{"compound": "HfNbWAl9", "space_group": "Fmm2", "method": "rev-vdW-DF2", "density of states within about 0.4 eV of the Fermi level [states/eV per atom]": 0.230}
{"compound": "MgSc2Ir", "space_group": "P4/mmm, tetragonal", "method": "DFT-PBEsol", "remark": "doubtful", "mean Fermi velocity [10⁵ m/s]": 3.735}
{"compound": "MgCdSnS3", "space_group": "P3m1, trigonal", "method": "DFT-r2SCAN", "theoretical band gap [eV]": 0.91}
{"compound": "Li2CdBr4", "space_group": "P-42m, tetragonal", "method": "DFT-r2SCAN", "theoretical smallest direct gap [eV]": 3.775}
{"compound": "NaAgS", "space_group": "F-43m, cubic", "method": "PET-MAD-S 1.6+D3(BJ) (machine-learned potential)", "energy of formation [eV per atom]": -0.76}
{"compound": "Ga5N2AsSb2", "space_group": "Cm, monoclinic", "method": "DFT (LDA)", "density of states within about 0.2 eV of the Fermi level [states/eV per atom]": 0.086}
{"compound": "HfSn2O6", "space_group": "P-31m, trigonal", "method": "DFT-PBEsol", "volume [Å³ per atom]": 12.1}
{"compound": "BeCd2Zn5Te8", "space_group": "R3m, rhombohedral", "method": "DFT-r2SCAN", "energy of formation [eV per atom]": -0.52}
{"compound": "CaZnGe2", "space_group": "R-3m", "method": "r²SCAN+D3(BJ)+SOC", "density of states within about 0.2 eV of the Fermi level [states/eV per atom]": 0.465}
{"compound": "SrMgAgSn2", "space_group": "I-4m2, tetragonal", "system": "uniaxial strain ∥ [001]: -1.5%", "method": "DFT-PBEsol", "density of states within about 0.2 eV of the Fermi level [states/eV per atom]": 0.221, "energy relative to the unstrained cell [meV/atom]": 1.540, "uniaxial stress, positive in tension [GPa]": -1.215}
{"compound": "Ta2GaB", "space_group": "R3m, rhombohedral", "system": "fixed Ta2GaC cell", "method": "TM", "density of states within about 0.2 eV of the Fermi level [states/eV per atom]": 0.287, "mean Fermi velocity [10⁵ m/s]": 5.404}
{"compound": "GaAlB2N4", "space_group": "Amm2", "system": "-0.8% biaxial strain in the (001) plane", "method": "PBEsol+D3(BJ)", "theoretical band gap [eV]": 2.92}
{"compound": "lithium niobate-type MgTiO3", "system": "(10-10) plane strained biaxially by -1%", "method": "PBEsol+DMFT", "largest lasting moment of a d shell in the paramagnet [μB]": 0.000, "largest instantaneous moment of a d shell [μB]": 1.171}
{"compound": "Tl3NbS4", "space_group": "I-43m, cubic", "method": "DFT-PBEsol", "theoretical smallest direct gap [eV]": 2.264, "lab value": "band gap = 2.58 eV"}
{"compound": "Ni5Ag3", "space_group": "Cmmm, orthorhombic", "system": "fixed Pd5Ag3 cell", "method": "PBEsol+SOC", "largest spin moment on one atom [μB]": 0.650, "largest orbital moment on one atom, in size [μB]": 0.105}
{"compound": "Rb2TeCl6", "space_group": "I4/m, tetragonal", "method": "DFT-PBEsol", "mean electronic relative permittivity": 3.380, "long-wavelength refractive index (mean over directions)": 1.838, "birefringence (extraordinary less ordinary index)": -0.001, "lab value": "Rb2TeCl6 (K2PtCl6 type, Fm-3m): refractive index = 1.867 (at 589 nm)"}
{"compound": "Pd2Cu2Sn", "space_group": "I4mm, tetragonal", "method": "vdW-DF-cx", "density of states within about 0.2 eV of the Fermi level [states/eV per atom]": 0.343}
{"compound": "CuAl", "space_group": "P6/mmm, hexagonal", "system": "fixed NiAl cell", "method": "DFT-r2SCAN", "density of states within about 0.2 eV of the Fermi level [states/eV per atom]": 0.254}
{"compound": "MgHg2S3", "space_group": "Cc, monoclinic", "system": "uniaxial strain ∥ [010]: +1.2%", "method": "DFT-r2SCAN", "theoretical band gap [eV]": 1.00}
{"compound": "dreyerite (BiVO4)", "system": "uniaxial strain ∥ [001]: +3%", "method": "revTPSS", "volume [Å³ per atom]": 14.6, "lab value": "unstrained BiVO4 (I41/amd): volume = 14.63 Å³/atom (diffraction)"}
{"compound": "YScCu2Ga2", "space_group": "P-3m1", "system": "at 9 GPa", "method": "DFT-r2SCAN", "theoretical band gap [eV]": 0.00}
{"compound": "Hf2NiGa", "space_group": "P4/mmm, tetragonal", "method": "MACE-MPA-0 (machine-learned potential)", "remark": "without LO-TO splitting", "top optical phonon [cm⁻¹]": 164}
{"compound": "ZnSiO3", "space_group": "R3c, rhombohedral", "method": "rigid-ion Morse (force field)", "remark": "without LO-TO splitting", "top optical phonon [cm⁻¹]": 936}
{"compound": "Rb4Li2BiSb", "space_group": "Amm2, orthorhombic", "system": "uniaxial strain ∥ [001]: +1.5%", "method": "HSE12", "volume [Å³ per atom]": 40.8}